As measured, KCdAu3(CN)6 (P312) has a volume of 19.53 Å³/atom (205 K, diffraction). Calculations on monoclinic KCdAu$_{3}$(CN)$_{6}$ (C2, No. 5) with r²SCAN yield an average volume per atom of 19.8 Å3/atom.
Calculations on monoclinic BaCo(TeO$_{3}$)$_{2}$ (P2$_{1}$, No. 4) with r2SCAN+U yield a largest local moment of 2.55 μ_B, a spontaneous magnetization of 0.00 T and an E(lowest non-FM order) − E(FM) of -6 meV per magnetic atom.
With GGA-PBE, we obtain for rhombohedral AlCr(BO$_{3}$)$_{2}$ (R-3, No. 148) a magnetic moment of 0.30 μ_B/atom.
With r2SCAN+U, we obtain for orthorhombic SrCuMn$_{2}$O$_{6}$ (Cmmm, No. 65) a mass per unit volume of 5.52 g/cc.